compound	symmetry	system	method	remark	result	experiment
hexagonal InNi<sub>2</sub>CoSb	#187	+1.5% uniaxial strain along [1-100]	r2SCAN	-	volume 15 Å^3/atom	-
orthorhombic Hg<sub>4</sub>BeSe<sub>3</sub>Te<sub>2</sub>	#44	-	PBEsol	-	formation energy -0.2 eV per atom	-
orthorhombic Al<sub>3</sub>InN<sub>2</sub>As<sub>2</sub>	#35	-	PBEsol	-	a-axis lattice constant 6.533 angstrom; lattice parameter b 7.658 angstrom; c-axis lattice parameter 5.369 angstrom; crystallographic density D<sub>x</sub> 4.620 g/cm3; average nearest-neighbor distance ⟨d<sub>NN</sub>⟩ 2.096 angstrom	-
tetragonal Li<sub>2</sub>BaGeS<sub>4</sub>	#121	-	PBEsol	-	volume 22 Å^3/atom	-
trigonal ZnCoSr<sub>2</sub>O<sub>2</sub>Se<sub>2</sub>	#156	-	MACE-MPA-0 (machine-learned potential)	-	volume 21 Å^3/atom	-
rhombohedral Mn<sub>2</sub>Mg<sub>2</sub>S<sub>3</sub>Se	#166	-	PBEsol	not the ground state	computed band-gap energy 0.0 eV	-
monoclinic Ag<sub>3</sub>AsO<sub>4</sub>	#15	-	r2SCAN	doubtful: two programs disagree under PBEsol	formation energy -0.8 eV per atom	Ag3AsO4 (P-43n): formation enthalpy = -634 kJ/mol, or -0.821 eV per atom (at 298 K)
monoclinic AlIn<sub>5</sub>P<sub>6</sub>	#6	+1.5% biaxial strain in the (010) plane	MACE-MPA-0 (machine-learned potential)	-	volume 26 Å^3/atom	-
monoclinic PbBa<sub>4</sub>SeI<sub>2</sub>	#10	-	PBEsol	-	volume 41 Å^3/atom	-
orthorhombic Nb<sub>2</sub>MgO<sub>5</sub>	#63	-	PBEsol	-	volume 12 Å^3/atom	-
monoclinic Sn<sub>2</sub>InAu<sub>8</sub>	#12	-	TM	-	N(E) within ~0.4 eV of E<sub>F</sub> 0.330 states/eV per atom	-
triclinic AgNaI<sub>6</sub>	#2	-	AM05	doubtful: it relaxed to a cell whose proportions differ from the given one's by over 8%	electron effective mass m* 0.83 m0	-
tetragonal LaMg<sub>4</sub>Sr<sub>3</sub>	#123	-	PET-OMat-S (machine-learned potential)	-	B<sub>0</sub> 22 GPa	-
Zn3CdBi	P21/m	-	AM05	-	N(E) within ~0.2 eV of E<sub>F</sub> 0.343 states/eV per atom	-
tetragonal AlGaAgNaO<sub>4</sub>	#82	I-4 order with 33% unlike pairs	SevenNet-l3i5 (machine-learned potential)	-	formation energy -1.9 eV per atom	-
triclinic C<sub>10</sub>H<sub>12</sub>O<sub>8</sub>	#2	at 6 GPa	DSH	-	computed band-gap energy 6.5 eV	-
K2AgMnBr6	C2/m	spins alternating (110) planes	PBEsol	-	max. atomic spin moment m<sub>s</sub> 3.761 μ_B; total energy relative to the ferromagnetically initialized calculation 56.36 meV per Mn atom	-
tetragonal NiPdFe	#107	-	AM05	-	N(E) within ~0.2 eV of E<sub>F</sub> 0.830 states/eV per atom; mean Fermi velocity ⟨v<sub>F</sub>⟩ 3.705 10⁵ m/s; spin polarization near E<sub>F</sub> -58.51 %; max. atomic spin moment m<sub>s</sub> 2.828 μ_B	-
trigonal Hf<sub>3</sub>VS<sub>4</sub>Te<sub>4</sub>	#156	-	HSE06	-	N(E) within ~0.4 eV of E<sub>F</sub> 0.173 states/eV per atom; spin polarization near E<sub>F</sub> 19.24 %; max. atomic spin moment m<sub>s</sub> 1.948 μ_B	-
Mn6CAs2	P-31m	at 10 GPa	vdW-DF-cx	-	computed band-gap energy 0.0 eV	-
tetragonal ZnNiFe<sub>2</sub>P	#123	-	SOGGA	not the ground state	N(E) within ~0.2 eV of E<sub>F</sub> 0.811 states/eV per atom; spin polarization near E<sub>F</sub> -51.23 %; G<sub>Hill</sub> 33.08 GPa; VRH Young's modulus 91.54 GPa; elastic stiffness constant C<sub>11</sub> 335.6 GPa; elastic stiffness constant C<sub>12</sub> 14.67 GPa	-
hexagonal VHf<sub>6</sub>Sb<sub>2</sub>	#189	-	LAK	-	N(E) within ~0.2 eV of E<sub>F</sub> 0.707 states/eV per atom	-
Cs3In3As2	R-3m	-	MACE-MPA-0 (machine-learned potential)	without LO-TO splitting	highest-frequency Γ mode without LO–TO splitting 155 cm^-1	-
tetragonal Sn<sub>4</sub>Mn<sub>3</sub>PdY<sub>2</sub>	#115	-	r2SCAN	-	net spin moment 1.2 μB per atom	-